Computed values

Task: estimate the DFT-PBEsol result for ordered Ba0.25Ca0.75Te in No. 221.
Answer: harmonic average of the effective mass of holes over crystal directions 0.309 mₑ, Hill-averaged shear modulus GH 22.25 GPa, Young's modulus (Voigt–Reuss–Hill average) 55.79 GPa, elastic stiffness constant C11 89.42 GPa and elastic stiffness constant C12 11.87 GPa

Task: estimate the DFT-PBEsol result for Mg2SiTe4 in No. 121.
Answer: formation energy per atom -0.44 eV per atom

Q: What does DFT-PBEsol give for lithium stannate in No. 65 (uniaxial [100] strain of +2.4%)?
A: The minimum optical phonon frequency ω_min at the Γ point (imaginary modes negative) is 213.4 1/cm.

Q: What does DFT-PBEsol give for CaGa2TiO6 in R3?
A: The minimum optical phonon frequency ω_min at the Γ point (imaginary modes negative) is 145.8 1/cm, the one-third of the trace of the high-frequency dielectric tensor is 4.952, the polarization-averaged long-wavelength refractive index is 2.225 and the signed birefringence (nε − nω) is -0.084.

Q: What does SevenNet-0 (machine-learned potential) give for Ca2H3Br in No. 164?
A: The volume per atom is 15.1 Å3/atom.

Q: What does DFT-PBEsol give for RuRh2Pt in No. 123?
A: The formation energy per atom is -0.04 eV per atom.

Task: estimate the rVV10 result for ε-InSe in P-6m2 (+0.5% uniaxial strain along [11-20]) (remark: without LO-TO splitting).
Answer: highest Γ-point phonon frequency 211 1/cm
Measurements on unstrained InSe (P-6m2) find a highest zone-centre phonon of 226 cm⁻¹ (Raman scattering).

Q: What does DFT-r2SCAN give for Zn2SSe in P-4m2 (+2.4% biaxial strain in the (001) plane)?
A: The strain energy is 6.307 meV/atom and the half-trace of the in-plane stress tensor (compression negative) is 1.950 GPa.